Calculated properties

orthorhombic Lu3InO6 in Cmc21, No. 36
functional: r2SCAN meta-GGA
V/N: 13.0 Å^3/atom

trigonal MnF2 in P-31m, No. 162
functional: r2SCAN+U+rVV10
max. atomic moment: 4.29 μ_B
saturation magnetization: 0.51 T
energy of the lowest non-ferromagnetic order relative to the ferromagnetic state: -22 meV per magnetic atom
experiment: MnF2 (rutile, P42/mnm): ordered moment 5 μB (for Mn)

monoclinic CuFe2Ge2N5 in C2, No. 5, transition: Néel
functional: r2SCAN linear response, Monte Carlo
AFM transition temperature T_N from linear-response Jij: 708 K

orthorhombic LiPd in Cmmm, No. 65
functional: r2SCAN meta-GGA
formation energy per atom: -0.39 eV/atom

rhombohedral GeAs2Te4 in R-3m, No. 166
functional: r2SCAN+rVV10
exfoliation energy (E_exf): 21.0 meV/Å^2

Mg(N3)2 in P2/m
functional: r2SCAN meta-GGA
formation energy per atom: 0.06 eV/atom

trigonal AuIn2SnP3 in P3m1, No. 156
functional: r2SCAN+rVV10
formation energy per atom: -0.17 eV/atom

cubic V4Mn3Cu in Im-3m, No. 229
functional: r2SCAN meta-GGA
formation energy per atom: -0.08 eV/atom

cubic K2MnCl6 in Fm-3m, No. 225
functional: GGA-PBE
ρ: 2.36 g/cc
energy relative to competing phases: -84 meV per atom
E_coh: 3.04 eV/atom
experiment: density 2.56 g/cm³ (K2PtCl6 type, powder, X-ray density)

Ba2ThO4 in I4/mmm
functional: r2SCAN meta-GGA
ρ: 6.69 g/cc
energy relative to competing phases: 80 meV per atom
E_coh: 6.37 eV/atom

rhombohedral ZrSiO4 in R-3m, No. 166
functional: HSE06 hybrid DFT
calculated Eg (direct): 6.30 eV

Sc3Co2Ge3 in Cmcm
functional: GGA-PBE
V/N: 16.6 Å^3/atom
experiment: volume 16.76 Å³/atom (diffraction)